{"formula": "manganese", "sg": "Fm-3m", "xc": "MEAM (force field)", "atomic volume [Å3/atom]": 13, "lab value": "Mn (I-43m): volume = 12.21 Å³/atom (298 K, diffraction)"}
{"formula": "gray tin (tin)", "case": "(110) in-plane biaxial strain of -0.5%", "xc": "HSE06", "atomic volume [Å3/atom]": 35, "lab value": "unstrained Sn (Fd-3m): volume = 34.19 Å³/atom (diffraction)"}
{"formula": "ordered CdS0.75Se0.125Te0.125", "sg": "R3m", "case": "+2% [0001] uniaxial strain", "xc": "PBEsol", "atomic volume [Å3/atom]": 26}
{"formula": "Zn2SnMgO4", "sg": "Pmm2", "xc": "r²SCAN", "atomic volume [Å3/atom]": 13}
{"formula": "AgAuSc", "sg": "I4mm", "case": "-1% [110] uniaxial strain", "xc": "OFR2", "atomic volume [Å3/atom]": 18}
{"formula": "Pb7Se5Te2", "sg": "R-3m", "xc": "r²SCAN", "atomic volume [Å3/atom]": 31}
{"formula": "IrRh2V", "sg": "P4/mmm", "xc": "OFR2", "atomic volume [Å3/atom]": 13}
{"formula": "TiBaAs2", "sg": "P6_3/mmc", "xc": "HSE06", "atomic volume [Å3/atom]": 24}
{"formula": "ordered Hf0.5Ti0.5SeTe", "sg": "P2/m", "xc": "LDA", "atomic volume [Å3/atom]": 24}
{"formula": "Sc2AuIn", "sg": "P4/mmm", "case": "at 0.5 GPa", "xc": "HSE06", "atomic volume [Å3/atom]": 21}
{"formula": "AlZnBO4", "sg": "I-4", "xc": "LDA+U", "atomic volume [Å3/atom]": 10}
{"formula": "CsHF", "sg": "C2/m", "xc": "PET-MAD-S 1.6 (machine-learned potential)", "atomic volume [Å3/atom]": 23}
{"formula": "Mn4Al3In", "sg": "I4/mmm", "xc": "MACE-MPA-0 (machine-learned potential)", "remark": "doubtful: it relaxed to a cell whose proportions differ from the given one's by over 8%", "atomic volume [Å3/atom]": 14}
{"formula": "AlTe", "sg": "R3m", "case": "at 6 GPa", "xc": "rev-vdW-DF2", "atomic volume [Å3/atom]": 27}
{"formula": "CuNi3Fe2", "sg": "P4/mmm", "xc": "PBEsol", "atomic volume [Å3/atom]": 11}
{"formula": "ordered Mg0.5Zn0.5Se0.75Te0.25", "sg": "Cm", "xc": "PBEsol+D3", "atomic volume [Å3/atom]": 26}
{"formula": "SnGaFe", "sg": "F-43m", "xc": "rSCAN", "remark": "not the ground state; doubtful", "atomic volume [Å3/atom]": 17}
{"formula": "Ag2SO2", "sg": "Fdd2", "xc": "r²SCAN", "atomic volume [Å3/atom]": 15}
{"formula": "CuPSe", "sg": "Pmn2_1", "xc": "r²SCAN", "atomic volume [Å3/atom]": 18}
{"formula": "cadmium cyanamide", "sg": "C2/m", "xc": "rVV10", "atomic volume [Å3/atom]": 14, "lab value": "CdCN2 (R-3m): volume = 13.10 Å³/atom (diffraction)"}
{"formula": "PdNb4", "sg": "Fmmm", "xc": "HSE06", "atomic volume [Å3/atom]": 17}
{"formula": "Be2CuGaS4", "sg": "I-42m", "xc": "r2SCAN+D4", "atomic volume [Å3/atom]": 16}
{"formula": "TiPd2In", "sg": "P4/mmm", "xc": "PET-OMAD-S (machine-learned potential)", "atomic volume [Å3/atom]": 16}
{"formula": "SnRh6Sb", "sg": "Fm-3m", "xc": "r²SCAN", "atomic volume [Å3/atom]": 15}
{"formula": "AlB2N3", "sg": "Imm2", "xc": "LDA", "atomic volume [Å3/atom]": 7}
{"formula": "Ca3MgO4", "sg": "Cmmm", "case": "-1.6% uniaxial strain along [001]", "xc": "MACE-MPA-0+D3(BJ) (machine-learned potential)", "atomic volume [Å3/atom]": 13}
{"formula": "PbZr2Ba3O9", "sg": "P-3m1", "case": "(0001) in-plane biaxial strain of -2.25%", "xc": "PBEsol", "atomic volume [Å3/atom]": 15}
{"formula": "Heusler HfCu2Al", "sg": "Fm-3m", "xc": "optB88-vdW", "atomic volume [Å3/atom]": 15}
{"formula": "molybdenum", "case": "(111) in-plane biaxial strain of +1.6%", "xc": "LDA", "atomic volume [Å3/atom]": 15, "lab value": "unstrained Mo (Im-3m): volume = 15.57 Å³/atom (diffraction)"}
{"formula": "SnHf4C2Se", "sg": "P-6m2", "xc": "r²SCAN", "atomic volume [Å3/atom]": 17}
{"formula": "Rb2NaInF6", "sg": "I4/m", "case": "+1.2% biaxial strain in the (110) plane", "xc": "PET-MAD-S 1.6 (machine-learned potential)", "remark": "doubtful", "atomic volume [Å3/atom]": 16}
{"formula": "AgPtTi", "sg": "I4mm", "xc": "PBEsol", "atomic volume [Å3/atom]": 16}